First-principles data

Calculations on Pd2MnSn [Fm-3m] with r2SCAN yield a maximum atomic magnetic moment μ_max of 4.21 μ_B, a saturation magnetization of 0.79 T, an absolute value of the spin polarization at E_F of 11 % and an E(lowest non-FM order) − E(FM) of 32.7 meV per magnetic atom. Experimentally, it has an ordered moment of 4.23 μB (for Mn, magnetic and neutron diffraction study) and a saturation moment per atom of 1.058 μB (saturation magnetisation).
Calculations on rhombohedral CaSi(OH)6 [R3] with r2SCAN+rVV10 yield a ρ of 2.50 g/cm³, an E_hull (compound itself excluded from the hull) of 59 meV per atom and an E_coh of 4.54 eV/atom.
With r2SCAN+U, we obtain for rhombohedral Ni3Co3O8 [R-3m] a maximum atomic magnetic moment μ_max of 2.60 μ_B, a saturation magnetization of 0.26 T, an absolute value of the spin polarization at E_F of 100 % and an E(lowest non-FM order) − E(FM) of -63 meV per magnetic atom.
Calculations on monoclinic Mn2O3 [C2/c] with r2SCAN+U yield a volume per atom of 10.6 Å³ per atom. As measured, Mn2O3 (Ia-3) has a volume of 10.44 Å³/atom (diffraction).
With r2SCAN+U, we obtain for monoclinic Ag3Fe2O5 [C2/m] a ρ of 6.57 g/cm³, an E_hull (compound itself excluded from the hull) of 30 meV per atom and a total DOS at the Fermi energy of 0.22 per eV per atom.
Calculations on cubic Cs2TlCrCl6 [Fm-3m] with PBE yield an enthalpy of formation of -1.54 eV/atom.
With r2SCAN, we obtain for orthorhombic MgCuGa [Imma] a ρ of 5.68 g/cm³, an E_coh of 3.02 eV/atom and a total DOS at the Fermi energy of 0.25 per eV per atom.
Calculations on tetragonal TiCo2Ni [P4/mmm] with r2SCAN yield a maximum atomic magnetic moment μ_max of 1.36 μ_B, a saturation magnetization of 0.46 T and an absolute value of the spin polarization at E_F of 88 %.
Calculations on monoclinic BeHBr [P21/c] with r2SCAN+rVV10 yield an enthalpy of formation of -0.61 eV/atom.
With PBE, we obtain for B-Nb2O5 [C2/c] (no spin) a computed E_g^dir of 2.72 eV. Experimentally, Nb2O5 (orthorhombic, Pbam) has a band gap of 3.5 eV.
With r2SCAN, we obtain for chalcopyrite BeSiN2 a volume per atom of 8.3 Å³ per atom. Experimentally, BeSiN2 (Pna21) has a volume of 8.36 Å³/atom (diffraction).
With r2SCAN+rVV10, we obtain for rhombohedral AgCuIBr [R3m] a ρ of 6.07 g/cm³, an E_hull (compound itself excluded from the hull) of 19 meV per atom and an E_coh of 2.85 eV/atom.
Calculations on monoclinic TiCl3 [C2/m] with r2SCAN+rVV10 yield an enthalpy of formation of -1.95 eV/atom. Experiment gives TiCl3 (phase not stated) a formation enthalpy of -165 kcal/mol (298 K).
With r2SCAN, we obtain for hexagonal KCuTe [P-6m2] a ρ of 4.42 g/cm³, an E_hull (compound itself excluded from the hull) of 7 meV per atom and an E_coh of 3.04 eV/atom.
With PBE, we obtain for cubic Ti6OsIr [Pm-3] an enthalpy of formation of -0.44 eV/atom.
With r2SCAN, we obtain for cubic Sc3Ta5V16 [P-43m] an enthalpy of formation of 0.07 eV/atom.